formula & space group & measured & theory & result \\
\hline
ZrTaN2 & P63/mmc & - & PBEsol, quasi-harmonic to first order & direction-averaged linear CTE at 300 K from PBEsol 5.9 ppm/°C; DFT-PBEsol average linear TEC in the range 300–1000 K 7.1 ppm/°C; Grüneisen γ (PBEsol, 300 K) 1.83 \\
Ti3Mo2Si3B & P63/mcm, hexagonal & - & PBEsol, quasi-harmonic to first order & direction-averaged linear CTE at 300 K from PBEsol 6.6 ppm/°C; DFT-PBEsol average linear TEC in the range 300–1000 K 7.5 ppm/°C; Grüneisen γ (PBEsol, 300 K) 1.51; isochoric thermal pressure coefficient at 300 K calculated with the PBEsol functional 3.94 MPa/K \\
MnP-type PdGe & Pnma, orthorhombic & - & PBEsol, quasi-harmonic to first order & direction-averaged linear CTE at 300 K from PBEsol 11.9 ppm/°C; DFT-PBEsol average linear TEC in the range 300–1000 K 12.4 ppm/°C; Grüneisen γ (PBEsol, 300 K) 2.02 \\
YbH2 & P-62m, hexagonal & - & PBEsol, quasi-harmonic to first order & direction-averaged linear CTE at 300 K from PBEsol 13.2 ppm/°C; DFT-PBEsol average linear TEC in the range 300–1000 K 20.1 ppm/°C; Grüneisen γ (PBEsol, 300 K) 1.16 \\
KBa2BiO & P4/mmm, tetragonal & - & PBEsol, quasi-harmonic to first order & direction-averaged linear CTE at 300 K from PBEsol 25.5 ppm/°C; Grüneisen γ (PBEsol, 300 K) 2.17 \\
Zr2TaCN2 & P-3m1, trigonal & - & PBEsol, quasi-harmonic to first order & direction-averaged linear CTE at 300 K from PBEsol 7.6 ppm/°C; DFT-PBEsol average linear TEC in the range 300–1000 K 8.7 ppm/°C; Grüneisen γ (PBEsol, 300 K) 2.23 \\
zircon-type HfSiO4 & - & linear thermal expansion coefficient = 3.6 10⁻⁶/K (298 to 1573 K, XRD) & PBEsol, quasi-harmonic to first order & direction-averaged linear CTE at 300 K from PBEsol 2.9 ppm/°C; DFT-PBEsol average linear TEC in the range 300–1000 K 4.1 ppm/°C; Grüneisen γ (PBEsol, 300 K) 0.75 \\
Os3Ge7 & Im-3m, cubic & - & PBEsol, quasi-harmonic to first order & direction-averaged linear CTE at 300 K from PBEsol 8.2 ppm/°C; DFT-PBEsol average linear TEC in the range 300–1000 K 8.5 ppm/°C; Grüneisen γ (PBEsol, 300 K) 1.65; isochoric thermal pressure coefficient at 300 K calculated with the PBEsol functional 3.98 MPa/K \\
LiCu2Zn2Ga & P-3m1, trigonal & - & PBEsol, quasi-harmonic to first order & direction-averaged linear CTE at 300 K from PBEsol 21.9 ppm/°C; Grüneisen γ (PBEsol, 300 K) 2.15; isochoric thermal pressure coefficient at 300 K calculated with the PBEsol functional 6.50 MPa/K \\
ordered Ba0.75Sr0.25 & P63/mmc, hexagonal & - & PBEsol, quasi-harmonic to first order & direction-averaged linear CTE at 300 K from PBEsol 20.3 ppm/°C; Grüneisen γ (PBEsol, 300 K) 0.74; isochoric thermal pressure coefficient at 300 K calculated with the PBEsol functional 0.56 MPa/K \\
Hf4Al3 & P6/mmm & - & PBEsol, quasi-harmonic to first order & direction-averaged linear CTE at 300 K from PBEsol 8.1 ppm/°C; DFT-PBEsol average linear TEC in the range 300–1000 K 8.6 ppm/°C; Grüneisen γ (PBEsol, 300 K) 1.42; isochoric thermal pressure coefficient at 300 K calculated with the PBEsol functional 2.94 MPa/K \\
NiSi2P3 & Imm2, orthorhombic & - & PBEsol, quasi-harmonic to first order & direction-averaged linear CTE at 300 K from PBEsol 3.1 ppm/°C; DFT-PBEsol average linear TEC in the range 300–1000 K 4.4 ppm/°C; Grüneisen γ (PBEsol, 300 K) 0.52; isochoric thermal pressure coefficient at 300 K calculated with the PBEsol functional 1.05 MPa/K \\
Tl2Ba2O3 & I213 & - & PBEsol, quasi-harmonic to first order & direction-averaged linear CTE at 300 K from PBEsol 22.8 ppm/°C; Grüneisen γ (PBEsol, 300 K) 1.88; isochoric thermal pressure coefficient at 300 K calculated with the PBEsol functional 3.56 MPa/K \\
CsCl-type HoCd & - & - & PBEsol, quasi-harmonic to first order & direction-averaged linear CTE at 300 K from PBEsol 11.5 ppm/°C; DFT-PBEsol average linear TEC in the range 300–1000 K 11.5 ppm/°C; Grüneisen γ (PBEsol, 300 K) 1.31 \\
rock-salt LaP & Fm-3m & - & PBEsol, quasi-harmonic to first order & direction-averaged linear CTE at 300 K from PBEsol 8.8 ppm/°C; DFT-PBEsol average linear TEC in the range 300–1000 K 9.1 ppm/°C; Grüneisen γ (PBEsol, 300 K) 1.38; isochoric thermal pressure coefficient at 300 K calculated with the PBEsol functional 2.03 MPa/K \\
CoAl3O6 & R3, rhombohedral & - & PBEsol, quasi-harmonic to first order & direction-averaged linear CTE at 300 K from PBEsol 5.6 ppm/°C; DFT-PBEsol average linear TEC in the range 300–1000 K 7.6 ppm/°C; Grüneisen γ (PBEsol, 300 K) 1.26; isochoric thermal pressure coefficient at 300 K calculated with the PBEsol functional 3.99 MPa/K \\
Na2BaHgSb2 & P3m1, trigonal & - & PBEsol, quasi-harmonic to first order & direction-averaged linear CTE at 300 K from PBEsol 24.2 ppm/°C; Grüneisen γ (PBEsol, 300 K) 1.65; isochoric thermal pressure coefficient at 300 K calculated with the PBEsol functional 2.30 MPa/K \\
cubic Laves phase LuCo2 & Fd-3m, cubic & - & PBEsol, quasi-harmonic to first order & direction-averaged linear CTE at 300 K from PBEsol 11.3 ppm/°C; DFT-PBEsol average linear TEC in the range 300–1000 K 11.6 ppm/°C; Grüneisen γ (PBEsol, 300 K) 1.59; isochoric thermal pressure coefficient at 300 K calculated with the PBEsol functional 4.62 MPa/K \\
Ir5Zn2SiB2 & P4/mbm, tetragonal & - & PBEsol, quasi-harmonic to first order & direction-averaged linear CTE at 300 K from PBEsol 8.3 ppm/°C; DFT-PBEsol average linear TEC in the range 300–1000 K 9.0 ppm/°C; Grüneisen γ (PBEsol, 300 K) 2.30; isochoric thermal pressure coefficient at 300 K calculated with the PBEsol functional 6.80 MPa/K \\
AlB2-type ZrB2 & - & linear thermal expansion coefficient = 6.8 10⁻⁶/K (hexagonal, 298 to 1273 K) & PBEsol, quasi-harmonic to first order & direction-averaged linear CTE at 300 K from PBEsol 4.9 ppm/°C; DFT-PBEsol average linear TEC in the range 300–1000 K 6.6 ppm/°C; Grüneisen γ (PBEsol, 300 K) 1.35; isochoric thermal pressure coefficient at 300 K calculated with the PBEsol functional 3.56 MPa/K \\
Li2RhSb & F-43m, cubic & - & PBEsol, quasi-harmonic to first order & direction-averaged linear CTE at 300 K from PBEsol 15.0 ppm/°C; DFT-PBEsol average linear TEC in the range 300–1000 K 16.4 ppm/°C; Grüneisen γ (PBEsol, 300 K) 1.60; isochoric thermal pressure coefficient at 300 K calculated with the PBEsol functional 4.00 MPa/K \\
Ag6ZnGa & Fm-3m, cubic & - & PBEsol, quasi-harmonic to first order & direction-averaged linear CTE at 300 K from PBEsol 20.4 ppm/°C; Grüneisen γ (PBEsol, 300 K) 2.73 \\
LiNbB4 & P6/mmm, hexagonal & - & PBEsol, quasi-harmonic to first order & direction-averaged linear CTE at 300 K from PBEsol 8.9 ppm/°C; DFT-PBEsol average linear TEC in the range 300–1000 K 11.2 ppm/°C; Grüneisen γ (PBEsol, 300 K) 1.20; coefficient of linear thermal expansion parallel to the a axis at 300 K calculated with PBEsol 4.7 ppm/°C; α_b (300 K, PBEsol) 4.7 ppm/°C; axial thermal expansivity in the c direction at 300 K from DFT-PBEsol 17.3 ppm/°C \\
La7Sn2Sb5 & I4/mmm, tetragonal & - & PBEsol, quasi-harmonic to first order & direction-averaged linear CTE at 300 K from PBEsol 9.2 ppm/°C; DFT-PBEsol average linear TEC in the range 300–1000 K 9.5 ppm/°C; Grüneisen γ (PBEsol, 300 K) 1.23; isochoric thermal pressure coefficient at 300 K calculated with the PBEsol functional 1.50 MPa/K \\
SrRu2P2 & I4/mmm & - & PBEsol, quasi-harmonic to first order & direction-averaged linear CTE at 300 K from PBEsol 9.8 ppm/°C; DFT-PBEsol average linear TEC in the range 300–1000 K 10.4 ppm/°C; Grüneisen γ (PBEsol, 300 K) 1.06 \\
V3P & Pm-3n, cubic & - & PBEsol, quasi-harmonic to first order & direction-averaged linear CTE at 300 K from PBEsol 7.4 ppm/°C; DFT-PBEsol average linear TEC in the range 300–1000 K 8.3 ppm/°C; Grüneisen γ (PBEsol, 300 K) 1.64; isochoric thermal pressure coefficient at 300 K calculated with the PBEsol functional 5.03 MPa/K \\
SmPaP2 & R-3m, rhombohedral & - & PBEsol, quasi-harmonic to first order & direction-averaged linear CTE at 300 K from PBEsol 7.2 ppm/°C; DFT-PBEsol average linear TEC in the range 300–1000 K 8.0 ppm/°C; Grüneisen γ (PBEsol, 300 K) 1.37; isochoric thermal pressure coefficient at 300 K calculated with the PBEsol functional 2.39 MPa/K \\
CrB-type NbB & Cmcm & linear thermal expansion coefficient = 12.9 10⁻⁶/K (300 to 1300 K) & PBEsol, quasi-harmonic to first order & direction-averaged linear CTE at 300 K from PBEsol 4.9 ppm/°C; DFT-PBEsol average linear TEC in the range 300–1000 K 6.1 ppm/°C; Grüneisen γ (PBEsol, 300 K) 1.47 \\
Ho2AlGe2 & Immm, orthorhombic & - & PBEsol, quasi-harmonic to first order & direction-averaged linear CTE at 300 K from PBEsol 12.2 ppm/°C; DFT-PBEsol average linear TEC in the range 300–1000 K 12.7 ppm/°C; Grüneisen γ (PBEsol, 300 K) 1.64; isochoric thermal pressure coefficient at 300 K calculated with the PBEsol functional 3.20 MPa/K \\
NiMnN & P4/mmm, tetragonal & - & PBEsol, quasi-harmonic to first order & direction-averaged linear CTE at 300 K from PBEsol 6.6 ppm/°C; DFT-PBEsol average linear TEC in the range 300–1000 K 8.0 ppm/°C; Grüneisen γ (PBEsol, 300 K) 1.27 \\
Mg2Zn2Mo5N9 & P-6m2, hexagonal & - & PBEsol, quasi-harmonic to first order & direction-averaged linear CTE at 300 K from PBEsol 6.5 ppm/°C; DFT-PBEsol average linear TEC in the range 300–1000 K 8.0 ppm/°C; Grüneisen γ (PBEsol, 300 K) 1.68; isochoric thermal pressure coefficient at 300 K calculated with the PBEsol functional 5.17 MPa/K \\
Li2La3I5 & P-3m1, trigonal & - & PBEsol, quasi-harmonic to first order & direction-averaged linear CTE at 300 K from PBEsol 23.6 ppm/°C; Grüneisen γ (PBEsol, 300 K) 1.89 \\